DFT results

Experiment gives GaInO3 (β-Ga2O3 type, C2/m) a band gap of 3.3 eV (approximate).
Q: What does HSEsol give for rhombohedral GaInO3 in R32, no. 155?
A: The computed band-gap energy is 2.90 eV.

Task: estimate the PBEsol result for tetragonal Pb2ZrTiO6 (PZT 50/50) in P4/mmm, no. 123.
Answer: computed band-gap energy 1.64 eV

When YAs (Fm-3m) is measured, the formation enthalpy is -77.4 kcal/mol, or -1.68 eV/atom (NaCl structure).
Task: estimate the MACE-MPA-0 (machine-learned potential) result for rock-salt YAs in Fm-3m.
Answer: E_form -1.56 eV per atom

When BiFeO3 (perovskite) is measured, the saturation moment per atom is 0.01 μB (in a saturating field, 5 K, weak ferromagnetism of canted antiferromagnet, epitaxial film, SQUID magnetometry).
Task: estimate the PBEsol result for rhombohedral BFO (+3% biaxial strain in the (0001) plane).
Answer: net magnetic moment μ 0.00 μB/atom

Q: What does LDA give for Pb2Si6C5Ge3 in P3m1?
A: The density of states within about 0.4 eV of the Fermi energy is 0.260 states/eV per atom.

Q: What does LDA give for trigonal Hg2SrAs2 in P-3m1, no. 164?
A: The E_form is -0.54 eV per atom.

Task: estimate the PBE+D3(BJ) result for monoclinic PtTiSe4 in P2/m, no. 10 (at 4 GPa).
Answer: mean atomic volume 19.3 Å³ per atom

Task: estimate the PET-OMat-S (machine-learned potential) result for trigonal Al2GaN3 in P3m1, no. 156 (+1.5% biaxial strain in the (10-10) plane).
Answer: mean atomic volume 11.3 Å³ per atom

Q: What does PET-OMat-S (machine-learned potential) give for tetragonal ordered W0.75Mo0.25O3 in P4mm, no. 99 (remark: without LO-TO splitting)?
A: The maximum zone-center phonon frequency (no LO-TO splitting) is 1013 cm^-1.

Experiment gives unstrained Fe0.333Co0.333Ni0.333 (alloy, Fm-3m) a saturation moment per atom of 1.702 μB (5 K, SQUID magnetometry).
Q: What does LDA give for FeCoNi in Imm2 (+3% uniaxial strain along [010]) (remark: doubtful)?
A: The net magnetic moment μ is 1.37 μB/atom.

Q: What does PBEsol give for tetragonal ordered Sn0.75Ge0.25O2 in I-42m, no. 121 (at 10 GPa)?
A: The ΔV/V is -4.759 %.

Task: estimate the PET-MAD-S 1.6 (machine-learned potential) result for tetragonal BiCdBaF in P4/nmm, no. 129 (+2% uniaxial strain along [001], other dimensions held).
Answer: strain energy 1.326 meV per atom and longitudinal stress in uniaxial tension (+) or compression (−) 0.791 GPa

Task: estimate the PET-OMat-S (machine-learned potential) result for Pb2ScTaS6 in C2/m (+1% uniaxial strain along [100]).
Answer: mean atomic volume 23.2 Å³ per atom

Q: What does r²SCAN give for rhombohedral Ti3Hf4N7 in R-3m, no. 166 (+3% uniaxial strain along [0001])?
A: The a is 3.104 angstrom, the c-axis lattice parameter is 54.77 angstrom, the crystallographic density Dx is 10.42 g/cc, the mean distance to the closest neighbouring atom is 2.204 angstrom, the shortest Hf–neighbor distance in the first coordination shell is 2.230 angstrom and the maximum distance from Hf to its first-shell neighbors is 2.263 angstrom.

Task: estimate the HSE06@PBE result for a 2D form of YCl3 (yttrium(III) chloride).
Answer: ionization potential 9.39 eV

Task: estimate the PBE result for In5P2As2Sb in Imm2 (-3% biaxial strain in the (001) plane).
Answer: strain energy 12.54 meV per atom and average of the two in-plane principal stresses (tension taken as positive) -2.335 GPa

Q: What does PBE+D3(BJ) give for WPI in P-6m2?
A: The mean atomic volume is 19.5 Å³ per atom.

Q: What does PBEsol give for spinel zinc aluminum selenide (on the lattice of ZnMn2Se4)?
A: The mean distance to the closest neighbouring atom is 2.448 angstrom and the mean distance between the aluminum site and the 6 closest atoms is 2.527 angstrom.

Q: What does PET-OMat-S (machine-learned potential) give for trigonal NiCoRuSi6 in P3m1, no. 156?
A: The E_form is -0.37 eV per atom.

Q: What does PBE+U give for hexagonal Fe11Gd3B4 in P6/mmm, no. 191?
A: The E_form is -0.24 eV per atom.

Q: What does PBE+U give for rhombohedral Mn2Fe2SrO8 in R-3, no. 148?
A: The mean atomic volume is 13.6 Å³ per atom.

Measurements on MgO (rocksalt, Fm-3m) at ambient pressure find a band gap of 7.5 eV (direct).
Task: estimate the GW (G₀W₀@PBE) result for B1 magnesia (at 6 GPa).
Answer: computed band-gap energy 7.76 eV

Q: What does PBE give for InBeP in P4/nmm?
A: The density of states within about 0.2 eV of the Fermi energy is 0.207 states/eV per atom, the stiffness matrix element C11 is 130.3 GPa, the stiffness matrix element C12 is 7.31 GPa, the stiffness matrix element C13 is 13.15 GPa, the stiffness matrix element C33 is 72.21 GPa and the stiffness matrix element C44 is 16.23 GPa.

Task: estimate the PBEsol result for tetragonal ordered Mg0.625Cd0.375S in P-4, no. 81.
Answer: mean atomic volume 23.3 Å³ per atom

Task: estimate the MACE-MPA-0 (machine-learned potential) result for Al3B2P2As3 in R3m.
Answer: mean atomic volume 18.8 Å³ per atom

Q: What does PBE give for tetragonal PbHfBa2O6 in P4/mmm, no. 123 (+4.5% uniaxial strain along [100])?
A: The mean atomic volume is 16.0 Å³ per atom.

Task: estimate the BLYP result for monoclinic Pb3Cd2Se2Te3 in Cm, no. 8 (remark: doubtful: it includes the strain energy of another functional's geometry).
Answer: E_form -0.44 eV per atom

Task: estimate the PBE+D3(BJ) result for trigonal Zn3MgS2Se2 in P3m1, no. 156 (at 4 GPa).
Answer: average electron effective mass 0.17 m0

Q: What does PBEsol give for InGa2P3 in P3m1?
A: The θD from elastic constants is 372.6 K.

Task: estimate the PBE+D3(BJ) result for trigonal Cd6S5Se in P3m1, no. 156 (remark: doubtful: it includes the strain energy of another functional's geometry).
Answer: E_form -0.65 eV per atom

Q: What does SCAN give for trigonal Al3Pt2 in P-3m1, no. 164?
A: The density of states within about 0.2 eV of the Fermi energy is 0.166 states/eV per atom.

Task: estimate the PBEsol result for monoclinic NiFeMo4B4 in C2/m, no. 12.
Answer: E_form -0.54 eV per atom